Simulation summary

Q: What does PBEsol give for AlZr3 (Pmm2)?
A: The average volume per atom is 20.7 Å³/atom.
As measured, AlZr3 (Pm-3m) has a volume of 21.18 Å³/atom (diffraction).

Q: What does r2SCAN+rVV10 give for Ca2HgI4 (R-3m)?
A: The average volume per atom is 40.4 Å³/atom.

Task: estimate the r2SCAN+rVV10 result for SiO2 (Pna2_1).
Answer: average volume per atom 14.0 Å³/atom
Measurements on SiO2 (P3121) find a volume of 12.58 Å³/atom (diffraction).

Q: What does r2SCAN give for Ti3IrAgIn3 (P-6)?
A: The average volume per atom is 18.5 Å³/atom.

Task: estimate the r2SCAN result for Ti2HfCN2 (Imm2).
Answer: average volume per atom 10.5 Å³/atom

Q: What does r2SCAN+SOC give for NbRu2Al (Fm-3m) (+0.8% uniaxial strain along [001])?
A: The average volume per atom is 14.6 Å³/atom.
In experiments on unstrained NbRu2Al (Fm-3m), the volume is 14.43 Å³/atom (diffraction).

Task: estimate the rVV10 result for TaF2Cl2 (P2/c) (external pressure of 4.5 GPa).
Answer: average volume per atom 16.8 Å³/atom

Q: What does PBEsol give for Cs2SnCd2Te4 (C2/m)?
A: The average volume per atom is 36.8 Å³/atom.

Q: What does r2SCAN give for HfZnAl2 (P4/mmm)?
A: The average volume per atom is 16.3 Å³/atom.

Task: estimate the MS-B86bl result for ordered Al0.5Ga0.5VO4 (C2/m).
Answer: average volume per atom 11.5 Å³/atom

Q: What does r2SCAN+D3(BJ)-ATM give for SrLaLiSSe2 (Cmcm)?
A: The average volume per atom is 25.7 Å³/atom.

Task: estimate the PET-OMat-S (machine-learned potential) result for Au2SnIn (Fm-3m).
Answer: average volume per atom 22.1 Å³/atom

Q: What does SOGGA give for Zn6In2N (Fm-3m)?
A: The average volume per atom is 15.3 Å³/atom.

Task: estimate the PBEsol result for ordered W0.5Mo0.5Si2 (P4/mmm).
Answer: average volume per atom 13.3 Å³/atom

Q: What does PBEsol give for CoNiW2P4 (P-3m1)?
A: The average volume per atom is 13.0 Å³/atom.

Task: estimate the HSE06+D3 result for InSe (C2/m) (uniaxial strain ∥ [001]: -3%).
Answer: average volume per atom 27.6 Å³/atom

Q: What does HSE06 give for CuAu-I-type MnPd (remark: not the ground state)?
A: The average volume per atom is 15.6 Å³/atom.
Measurements on it find a volume of 14.84 Å³/atom (diffraction).

Q: What does r2SCAN+rVV10 give for Ti2PdNiZn2In2 (P-4m2)?
A: The average volume per atom is 15.5 Å³/atom.

Q: What does HSE06 give for InGa3N3As (P3m1)?
A: The average volume per atom is 14.9 Å³/atom.

Q: What does PBEsol give for ZrPtSn (P-62m)?
A: The average volume per atom is 19.5 Å³/atom.

Task: estimate the PBEsol result for MoPt3 (R-3m).
Answer: average volume per atom 15.0 Å³/atom

Q: What does revTPSS give for PbGe2SSeTe (I4mm)?
A: The average volume per atom is 25.4 Å³/atom.

Q: What does r2SCAN give for CaSnO2S (P4mm)?
A: The average volume per atom is 17.2 Å³/atom.

Q: What does HSE06 give for Zn3In2O6 (R3m) (-1.5% biaxial strain in the (0001) plane)?
A: The average volume per atom is 12.5 Å³/atom.